Calculated properties

formula; symmetry; system; functional; result; expt.
SrLa3Al7Si; R3m; -; r²SCAN; "mass per unit volume 4.50 g/cm³; atomization energy per atom 4.08 eV atom⁻¹; density of states at the Fermi level 0.64 per eV per atom"; -
BeK2Ge3; No. 44; -; r2SCAN+rVV10; "mass per unit volume 3.34 g/cm³; E_hull (compound itself excluded from the hull) 51 meV atom⁻¹; atomization energy per atom 3.13 eV atom⁻¹"; -
RbTaF6; Fm-3m; -; an optimally tuned hybrid with spin-orbit coupling; theoretical band-gap energy 12.82 eV; -
TaNiSn; F-43m; -; GGA-PBE; "mass per unit volume 11.00 g/cm³; E_hull (compound itself excluded from the hull) 138 meV atom⁻¹; atomization energy per atom 5.42 eV atom⁻¹; density of states at the Fermi level 0.91 per eV per atom"; -
AlTi2B2; No. 187; -; GGA-PBE; "mass per unit volume 3.96 g/cm³; atomization energy per atom 6.09 eV atom⁻¹; density of states at the Fermi level 0.33 per eV per atom"; -
Fe5Sr2O10; No. 1; -; r²SCAN; magnetic moment 0.29 μ_B/atom; -
PbPt2; No. 227; -; r²SCAN; magnetic moment 0.00 μ_B/atom; -
SnRa2O4; No. 139; -; r2SCANh; "theoretical minimum direct band gap 4.24 eV; mass per unit volume 8.71 g/cm³; E_hull (compound itself excluded from the hull) -39 meV atom⁻¹"; -
BiAgP2Se6; No. 163; -; r2SCAN+rVV10; "mass per unit volume 5.45 g/cm³; E_hull (compound itself excluded from the hull) -14 meV atom⁻¹; atomization energy per atom 3.14 eV atom⁻¹"; -
H2Cl2O5; No. 1; -; PBE+D3; magnetic moment 0.00 μ_B/atom; -
AlGdK2Te4; No. 121; -; r²SCAN; theoretical minimum direct band gap 1.96 eV; -
AgCePO; No. 166; -; r2SCAN+rVV10; average volume per atom 17.5 Å³ per atom; -
RbFeMo2O8 (rubidium iron molybdate); No. 164; -; PBEsol+DMFT at 600 K; magnetic-ion contribution to the states at the poorer edge of that gap 3 %; -
LiFe2AsO6; Pmn21; transition: Néel; r2SCAN+U fit to orders; "θ_CW (fit to energies of magnetic configurations) -487 K; magnon bandwidth W from a fit to the energies of magnetic configurations 50 meV; magnon velocity from energy mapping 19.4 km s⁻¹"; -
PtNa2H4; No. 139; -; HSE; average volume per atom 13.2 Å³ per atom; volume 13.49 Å³/atom (diffraction)
Y4N2S3; No. 12; -; GGA-PBE; magnetic moment 0.00 μ_B/atom; -